Simulation summary

1. Cu2CdHfSe2Te2 [Fmm2]: SevenNet-0 (machine-learned potential) volume 28 Å³/atom
2. BaPbHf2O6 [No. 44]: r²SCAN volume 14 Å³/atom
3. Sb2Te3 [No. 12]: rVV10 volume 34 Å³/atom [experimental value: Sb2Te3 (R-3m): volume = 31.24 Å³/atom (diffraction)]
4. Ag2Pt5Cu [No. 139]: rVV10 volume 16 Å³/atom
5. Sr2Ag2SeTeF2 [No. 99]: PBEsol volume 21 Å³/atom
6. Cu2GeO3 [No. 44]: PET-MAD-S 1.6 (machine-learned potential) volume 12 Å³/atom
7. GeSi3 [No. 160]: LDA volume 21 Å³/atom
8. scheelite-type ScVO4 [I41/a], -2% biaxial strain in the (110) plane: r²SCAN volume 10 Å³/atom [experimental value: unstrained ScVO4 (I41/amd): volume = 11.72 Å³/atom (diffraction)]
9. YAuNiGe2 [I-4m2]: PBEsol volume 17 Å³/atom
10. CBrN [No. 59], at 6 GPa: HSE06+D3 volume 17 Å³/atom
11. Pt2AgAu5 [No. 139]: LDA volume 16 Å³/atom
12. ZrPt2S2Te4 [No. 156]: r2SCAN+rVV10+SOC volume 24 Å³/atom
13. LuAlBr5Cl [No. 1]: r2SCAN+D3(BJ) volume 29 Å³/atom
14. BaAg2Si2 [I4/mmm]: LDA volume 20 Å³/atom
15. B2 VRu [Pm-3m], +1.5% uniaxial strain along [111]: OFR2 volume 13 Å³/atom [experimental value: unstrained VRu (Pm-3m): volume = 13.37 Å³/atom (diffraction)]
16. Nb2MoZn [No. 123]: r2SCAN-L volume 17 Å³/atom